{"compound": "calcite-type MnCO3", "system": "+4.5% shear, axes [0001] and [11-20]", "method": "DFT (LDA)", "remark": "not the ground state", "magnetic moment [Bohr magnetons per atom]": 1.00}
{"compound": "LaAgTi2O6", "space_group": "P4/mmm", "method": "MACE-MPA-0+D3(BJ) (machine-learned potential)", "Voigt–Reuss–Hill shear modulus [GPa]": 85.04, "VRH-averaged elastic modulus E [GPa]": 223.6, "stiffness matrix element C11 [GPa]": 339.1, "stiffness matrix element C12 [GPa]": 112.0, "stiffness matrix element C13 [GPa]": 145.4, "stiffness matrix element C33 [GPa]": 327.6}
{"compound": "InNbO4", "space_group": "Cmmm", "system": "pressure: 15 GPa", "method": "DFT-PBEsol", "theoretical lowest direct band-gap energy E_dir [eV]": 2.230}
{"compound": "ordered W0.5Mo0.5S2", "space_group": "P-6m2", "system": "pressure: 0.5 GPa", "method": "PBE+D3(BJ)", "a-axis length [Å]": 3.146, "unit-cell parameter c [Å]": 12.02, "ρ_calc [g/cm^3]": 6.578, "mean nearest-neighbor separation [Å]": 2.402, "d_min(W–first shell) [Å]": 2.406, "largest W–ligand distance in the first coordination shell [Å]": 2.406}
{"compound": "palmierite-type Ba3Nb2O8", "space_group": "R-3m", "method": "DFT-r2SCAN", "atomic volume [A^3/atom]": 17.4, "expt.": "volume 17.29 Å³/atom (diffraction)"}
{"compound": "Mn", "space_group": "Im-3m", "method": "MACE-MPA-0 (machine-learned potential)", "remark": "not the ground state", "bulk modulus K [GPa]": 115, "expt.": "Mn (α, I-43m): bulk modulus 120 GPa"}
{"compound": "cubic perovskite YRh3B", "method": "PET-OMat-S (machine-learned potential)", "atomic volume [A^3/atom]": 14.8, "expt.": "volume 14.44 Å³/atom (diffraction)"}
{"compound": "BiSbSe2Te", "system": "nanosheet, isotropic in-plane strain of +2%", "method": "MACE-MPA-0 (machine-learned potential)", "lowest zone-center optical phonon frequency (negative if imaginary) [1/cm]": 41.63}
{"compound": "matlockite-type SrFBr", "space_group": "P4/nmm", "system": "+5.4% shear strain between [001] and [110]", "method": "DFT-PBEsol", "remark": "without LO-TO splitting", "highest optical phonon frequency at Γ [1/cm]": 291}
{"compound": "ordered YGaAl0.5In0.5N3", "space_group": "P1", "system": "71% unlike-species pairs, P1 ordering", "method": "r²SCAN+D3(BJ)-ATM", "atomic volume [A^3/atom]": 13.6}
{"compound": "Fe7Sn4", "space_group": "P-6m2", "method": "DFT-PBEsol", "magnetic moment [Bohr magnetons per atom]": 1.39}
{"compound": "ordered SnS1.5Se0.5", "space_group": "Cm", "system": "(100) biaxial strain, ε = -0.75%", "method": "HSE06@PBE", "theoretical lowest direct band-gap energy E_dir [eV]": 1.878}
{"compound": "ordered Si0.5Ge0.5", "space_group": "C2/c", "system": "pressure: 1 GPa", "method": "DFT-r2SCAN", "atomic volume [A^3/atom]": 21.1}
{"compound": "InGaAlP3", "space_group": "P3m1", "system": "(0001) biaxial strain, ε = +3%", "method": "GFN1-xTB (tight binding)", "strain energy Es [meV/atom]": 17.04, "mean biaxial stress (tension positive) [GPa]": 3.797}
{"compound": "ordered AlP0.25As0.5Sb0.25", "space_group": "Pm", "method": "PET-MAD-S 1.6 (machine-learned potential)", "Voigt–Reuss–Hill shear modulus [GPa]": 37.88, "VRH-averaged elastic modulus E [GPa]": 95.09, "ν (Hill average)": 0.255, "empirical Vickers hardness estimate [GPa]": 5.721, "aggregate compressional wave velocity VP [km/s]": 5.673, "polycrystalline transverse sound velocity [km/s]": 3.253}
{"compound": "V2WNb", "space_group": "Fm-3m", "method": "PET-OMat-S (machine-learned potential)", "bulk modulus K [GPa]": 196}
{"compound": "WSeS", "space_group": "P-6m2", "method": "PBE+D3(BJ)", "hole eff. mass (directional harmonic avg.) [m_e]": 0.790}
{"compound": "Sb2S3", "system": "nanosheet", "method": "DFT-PBE", "hole eff. mass (directional harmonic avg.) [m_e]": 0.444}
{"compound": "B20 PtAl", "space_group": "P2_13", "system": "pressure: 8 GPa", "method": "DFT-PBE", "theoretical E_gap [eV]": 0.00, "expt.": "PtAl (P213) at ambient pressure: band gap 0 eV (a metal, no gap)"}
{"compound": "Sn2SbNbO6", "space_group": "Amm2", "method": "DFT-PBE", "theoretical lowest direct band-gap energy E_dir [eV]": 1.307}
{"compound": "Sr2LaRuO6", "space_group": "R-3", "system": "-1.5% biaxial strain in the (11-20) plane", "method": "MACE-MPA-0 (machine-learned potential)", "strain energy Es [meV/atom]": 3.926, "mean biaxial stress (tension positive) [GPa]": -2.834}
{"compound": "Al3P2As", "space_group": "Cm", "method": "LAK", "remark": "doubtful: it includes the strain energy of another functional's geometry", "energy relative to the ordered Imm2 structure [meV/atom]": 2.250}
{"compound": "ordered Hf0.5Ti0.5Br4", "space_group": "P2", "method": "PET-MAD-S 1.6+D3(BJ) (machine-learned potential)", "remark": "without LO-TO splitting", "highest optical phonon frequency at Γ [1/cm]": 343}
{"compound": "Ta5NbC6", "space_group": "Pmmm", "method": "PET-MAD-S 1.6 (machine-learned potential)", "bulk modulus K [GPa]": 250}